Within MS1, tetragonal Au4GaAl3 in P4/mmm (at the lattice parameters of Rh4GaAl3) is found to have a density of states within about 0.2 eV of the Fermi level of 0.287 states/eV per atom. Within rev-vdW-DF2, perovskite potassium metatantalate is found to have a volume of 13 Å³/atom. When KTaO3 (Pm-3m) is measured, the volume is 12.69 Å³/atom (298 K, diffraction).